DFT results

r²SCAN predicts that RhCuAl₂ in P4/mmm, no. 123 has a cell volume per atom of 13.1 Å³ per atom.
GGA-PBE predicts that NbSbO5 in Cc has an effective mass of electrons of 0.78 m₀.
GGA-PBE predicts that ordered Sc₀.₇₅In₀.₂₅N in C2/m, no. 12 has an effective mass of electrons of 0.49 m₀.
HSE predicts that ordered Sc₀.₅In₀.₅N in P4/mmm, no. 123 (-1.5% uniaxial strain along [100], other dimensions held) has a calculated lowest direct bandgap of 2.159 eV.
LDA gives ScNbO4 in P-4m2 a cell volume per atom of 10.1 Å³ per atom.
r²SCAN predicts that FeNi₂Ge in P4/mmm, no. 123 (+2% biaxial strain in the (001) plane) (remark: not the ground state; doubtful) has a strain energy of 6.459 meV/atom and a half-trace of the in-plane stress tensor (compression negative) of 4.346 GPa.
LDA gives hexaindium heptasulfide (In₆S₇) in P2₁/m, no. 11 a calculated band-gap energy of 0.00 eV. When it is measured, the band gap is 0.75 eV (intrinsic dark conductivity).
PET-OMAD-S+D3(BJ) (machine-learned potential) gives Cd₂ZnI₆ in P-3m1, no. 164 a bulk modulus of 25 GPa.
revPBE gives rhenium ditelluride (ReTe₂) in P-3m1, no. 164 a net spin moment of 0.36 μ_B/atom.
LDA predicts that Fe2Ni in P-3m1 (+2% biaxial strain in the (0001) plane) has a density of electronic states g(E) within roughly 0.2 eV on either side of the Fermi level of 1.098 states/eV per atom, an average band velocity magnitude at EF of 2.726 10⁵ m/s, a near-EF spin polarization of -67.98 % and a max. atomic spin moment ms of 2.565 μB.
MACE-MPA-0 (machine-learned potential) predicts that a 2D form of hafnium trisulfide (HfS₃) (remark: without LO-TO splitting) has a highest-frequency Γ mode without LO–TO splitting of 472 cm-1.
BLYP predicts that rock salt chromium mononitride (remark: not the ground state) has a net spin moment of 1.32 μ_B/atom.
LDA gives ordered NaIn₀.₅Al₀.₅ in F-43m, no. 216 (on the lattice of Na2InGa) a density of electronic states g(E) within roughly 0.2 eV on either side of the Fermi level of 0.210 states/eV per atom and an average band velocity magnitude at EF of 6.514 10⁵ m/s.
MACE-MPA-0 (machine-learned potential) predicts that ordered SrHf₀.₅Zr₀.₅O₃ in P4/m, no. 83 has a ΔEf of -3.46 eV per atom.
MACE-MPA-0 (machine-learned potential) gives Mo₄CoPtNi₂ in P4/mmm, no. 123 a bulk modulus of 258 GPa.
GGA-PBEsol gives GaAlO₃ in R3c, no. 161 a cell volume per atom of 9.1 Å³ per atom.